hexagonal antiperovskite Ba3NSb (P63/mmc): calculated and measured properties

### Lattice constant c
| source | value | notes |
|---|---|---|
| DFT-HSE06 | 6.663 Å | calculated |
| DFT-r2SCAN | 6.673 Å | calculated |
| DFT-PBE | 6.698 Å | calculated |
| experiment | 6.643 Å | 2H, BaNiO3 type |
| experiment | 6.644 Å | Guinier powder XRD |

### Lattice constant a
| source | value | notes |
|---|---|---|
| DFT-PBE | 7.624 Å | calculated |
| DFT-HSE06 | 7.595 Å | calculated |
| DFT-r2SCAN | 7.588 Å | calculated |
| experiment | 7.534 Å | 2H, BaNiO3 type |
| experiment | 7.533 Å | Guinier powder XRD |